How well do first-principles methods describe BaYb2Si3O10 (P21/m)?

Volume. Calculations give 13.27 Å³/atom with r2SCAN meta-GGA. In the lab it is 13.26 Å³/atom (diffraction).